DFT results

Q: What does DFT-r2SCAN give for an O-site vacancy neighboring a substitutional Na impurity at the Mg site in magnesium oxide MgO in No. 225?
A: The binding energy of the complex (positive if bound) for Na_Mg[−1] + V_O[+2] ⇌ (Na_Mg–V_O)[+1] is 1.31 eV, the binding energy of the complex (positive if bound) for Na_Mg[−1] + V_O[+1] ⇌ (Na_Mg–V_O)[0] is 0.73 eV and the binding energy of the complex (positive if bound) for Na_Mg[−1] + V_O[0] ⇌ (Na_Mg–V_O)[−1] is 0.06 eV.

Task: estimate the DFT-HSE06 result for interstitial H neighboring a Ge-site vacancy in rutile GeO2 (remark: v_Ge–H_i can rearrange into a lower defect).
Answer: E(−2/−3) - E_VBM 1.71 eV and E_CBM - E(−2/−3) 2.03 eV

Task: estimate the DFT-r2SCAN result for the (110) surface plane of cadmium zinc oxide Cd2ZnO3 in No. 44 (top layer half a layer of O, then Cd).
Answer: half the trace of the surface stress tensor (tensile positive) 1.2 N/m

Task: estimate the r²SCAN+rVV10 result for the (110) surface of Rb2SbBr6 in Fm-3m (ending in half a plane of Br over Rb2SbBr2).
Answer: specific surface energy 0.18 J/m²

Task: estimate the DD-RSH-CAM result for a substitutional S impurity at the As site in zinc-blende InAs (remark: further charges may be stable).
Answer: E(+1/0) - E_VBM 0.47 eV and E_CBM - E(+1/0) 0.00 eV

Q: What does DFT-HSE06 give for the (101) surface plane of titanium platinum bismuth antimonide Ti3Pt4Bi2Sb2 in No. 121 (top layer half a layer of Bi, then Pt, from the bulk band edges)?
A: The ionization potential is 4.62 eV.

Task: estimate the DFT-r2SCAN result for interstitial Li neighboring a substitutional Si impurity at the Hf site in m-HfO2.
Answer: E(+1/−1) - E_VBM 3.83 eV

Q: What does r²SCAN+rVV10 with HSE06 band edges give for interstitial H in palladium selenide PdSe2 in No. 14 (defect formation energy minimized over growth conditions) (remark: further charges may be stable)?
A: The formation energy (charge +1, Fermi level at VBM) is 0.93 eV, the formation energy (charge 0, Fermi level at VBM) is 1.59 eV and the formation energy (charge -1, Fermi level at VBM) is 2.25 eV.

Q: What does DFT-HSE06 give for diffusion of interstitial As in gallium nitride GaN in No. 186 (wurtzite, q=+3)?
A: The migration barrier in the (0 0 1) plane is 1.19 eV.

Measurements on Ba2ZnN2 (I4/mmm) find a volume of 22.51 Å³/atom (diffraction).
Task: estimate the DFT-r2SCAN result for the barium zinc nitride Ba2ZnN2 in No. 139.
Answer: atomic volume 22.5 Å^3/atom

Q: What does r²SCAN+rVV10 with HSE06 band edges give for a substitutional Cr impurity at the Ti site in barium titanium sulfide Ba2TiS4 in No. 11?
A: The emission bandwidth at room temperature for hole capture by a center of charge -1 is 0.43 eV.

Task: estimate the DFT-r2SCAN result for the (100) surface plane of titanium vanadium carbide Ti2V2C3 in No. 12 (top layer half a layer of C, then Ti).
Answer: WF 5.06 eV